Computed values

compound, symmetry, theory, bulk modulus [GPa], measured
Zn4Ge5As6Te, F-43m, r2SCAN meta-GGA, 65, -
cobalt disulfide, "P63/mmc, hexagonal", r2SCAN meta-GGA, 109, "CoS2 (cattierite, Pa-3): bulk modulus 118.3 GPa (single crystal, linear P-V fit to 3.6 GPa, static compression)"
Ta4V13Cr3B16, "Pmmm, orthorhombic", r2SCAN meta-GGA, 267, -
TiVSiO5, "C2/c, monoclinic", r2SCAN+U, 185, -
ScCo2Tl, "Pmma, orthorhombic", DFT (PBEsol), 101, -
CuCoO2, P-1, r2SCAN+U, 95, -
triiron nitride, "C2221, orthorhombic", r2SCAN meta-GGA, 171, "Fe3N (P6322): bulk modulus 154 GPa (powder, synchrotron X-ray diffraction in a diamond anvil cell)"
BeB2O4, "R-3, rhombohedral", DFT (PBEsol), 258, -